Mg2AgGe [F-43m, No. 216] by r2SCAN → E_form 0.07 eV/atom
CrCl3, sheet by PBE → valence band maximum below the vacuum level 6.69 eV
LuNi2B2C [I4/mmm] by WC (remark: doubtful: it includes the strain energy of another functional's geometry) → E_form -0.54 eV/atom
MgNi2P [Pnma], +0.5% uniaxial strain along [001] by PBEsol → a-axis lattice constant 6.368 Å, lattice parameter b 6.274 Å, cell parameter along the c axis 4.995 Å, density 5.746 g cm⁻³, avg. NN distance r_NN 2.320 Å, shortest Ni–neighbor distance in the first coordination shell 2.227 Å; vs lab value: MgNi2P (Pnma): a = 6.477, b = 6.364, c = 5.001 Å (Guinier X-ray powder diffraction, on the paper's own axes)
YInN2 [P21/m, No. 11], biaxial ε_∥ = +1.5%, (010) plane by SevenNet-0+D3(BJ) (machine-learned potential) → ΔE vs. the undeformed cell 5.173 meV/atom, mean biaxial stress (tension positive) 3.964 GPa
AlSb, +1.5% axial strain in the [001] direction by PBE → ⟨ε_∞⟩ 11.80; vs lab value: unstrained AlSb (F-43m): electronic permittivity = 10.24 (300 K)
GeBi2Sb2Te7 [P-3m1, No. 164] by LDA → computed energy band gap 0.21 eV
ScInAl2O6 [P-3m1, No. 164], under 3 GPa by LDA → directional harmonic mean hole mass ⟨1/m_h*⟩⁻¹ 1.558 m_e
InGaO3 [R32, No. 155], biaxial ε_∥ = -0.5%, (0001) plane by PBEsol → average volume per atom 11.2 Å³/atom; vs lab value: unstrained InGaO3 (P63/mmc): volume = 11.42 Å³/atom (diffraction)
SrCaZr2O6 [P4/mmm] by PBE (remark: doubtful: it includes the strain energy of another functional's geometry) → E_form -3.37 eV/atom
AlB7N8 [Cm, No. 8], under biaxial strain of +3% in the (001) plane, other dimensions fixed by CHGNet 0.3.0 (machine-learned potential) → ΔE vs. the undeformed cell 23.65 meV/atom, mean biaxial stress (tension positive) 18.67 GPa
Re2SSe3, sheet by r2SCAN (remark: doubtful) → E_vac − E_F 4.24 eV
Mn6InSn [P-6m2, No. 187] by PBE (remark: not the ground state) → average volume per atom 14.0 Å³/atom
ZnPb2O3, sheet, on the lattice of ZnSn2O3 by LDA → electron affinity 2.17 eV
VFeC [P3m1, No. 156] by SevenNet-0 (machine-learned potential) → E_form -0.26 eV/atom
β-FeB [Pnma, No. 62], biaxial ε_∥ = +1%, (001) plane by PBE → a-axis lattice constant 5.498 Å, lattice parameter b 2.977 Å, cell parameter along the c axis 3.975 Å, density 6.804 g cm⁻³, avg. NN distance r_NN 1.969 Å, shortest B–neighbor distance in the first coordination shell 1.800 Å; vs lab value: FeB (Pnma): a = 5.51, b = 2.95, c = 4.06 Å (powder, room-temperature XRD, on the paper's own axes); unstrained FeB (Pnma): density = 6.75 g/cm³
In3GaN3As [P3m1, No. 156], under biaxial strain of +2% in the (11-20) plane, other dimensions fixed by GFN1-xTB (tight binding) (remark: without LO-TO splitting) → highest Γ-point phonon frequency 429 cm⁻¹
La2Co3 [Cmce, No. 64], +0.8% axial strain in the [001] direction by PET-OMat-S (machine-learned potential) → ΔE vs. the undeformed cell 0.118 meV/atom, longitudinal stress in uniaxial tension (+) or compression (−) 0.254 GPa
ZnSiN2 [R3m] by RPBE → average volume per atom 11.0 Å³/atom
LiGaSSe [P-3m1, No. 164] by PBE+D3(BJ) (remark: doubtful: the cell's symmetry or starting geometry may have kept it from a lower structure) → E_form -0.26 eV/atom
SnSi2O6 [C2, No. 5], biaxial ε_∥ = -2.4%, (100) plane by PBEsol → longest center-to-vertex distance in the O coordination polyhedron 1.640 Å, relative change in the (100) interplanar spacing 1.897 %
TaSiC2 [P63mc, No. 186] by PBE → average volume per atom 12.5 Å³/atom
alpha-LiAlO2, under 3 GPa by PET-OMat-S (machine-learned potential) → average volume per atom 8.1 Å³/atom; vs lab value: LiAlO2 (P41212) at ambient pressure: volume = 10.43 Å³/atom (345 K, diffraction)
Ge3Br2I4 [P-3m1, No. 164], under biaxial strain of +2% in the (0001) plane, other dimensions fixed by HSE06@PBE → computed smallest valence-to-conduction band gap at the same k-point 2.041 eV
NiAs-type CrTe [P63/mmc], +1% uniaxial strain along [11-20] by HSE06 → maximum site-projected spin moment 3.924 μ_B; vs lab value: unstrained CrTe (NiAs type, P63/mmc): ordered moment = 2.45 μB (for Cr)
MgFe2B2 [I4/mmm, No. 139] by PET-OMat-S (machine-learned potential) (remark: not the ground state) → G_H 87.18 GPa, Young's modulus (Voigt–Reuss–Hill average) 225.5 GPa, second-order elastic constant C11 257.0 GPa, second-order elastic constant C12 192.1 GPa, second-order elastic constant C13 97.45 GPa, second-order elastic constant C33 349.8 GPa
BiOI, two-dimensional crystal, +1% uniaxial strain along the shortest lattice vector by LDA → ΔE vs. the undeformed cell 0.656 meV/atom, σ_2D (uniaxial, tensile positive) 0.811 N/m
cubic perovskite SrSnO3, in the unit cell of CaSnO3 by r2SCAN → avg. NN distance r_NN 2.175 Å, mean distance between the strontium site and the 12 closest atoms 2.840 Å
SnSi3 [P2/m] by PBEsol → average volume per atom 23.1 Å³/atom
Sn3Si4C5Ge2 [Cm, No. 8] by PBE+SOC → average DOS within approximately ±0.4 eV of the Fermi level 0.185 states/eV per atom
Al3P2As [P3m1, No. 156], +3.38% [11-20]/[1-100] shear strain by TASK → computed energy band gap 2.00 eV
GaBP2 [R3m] by WC → m_e* 0.32 m_e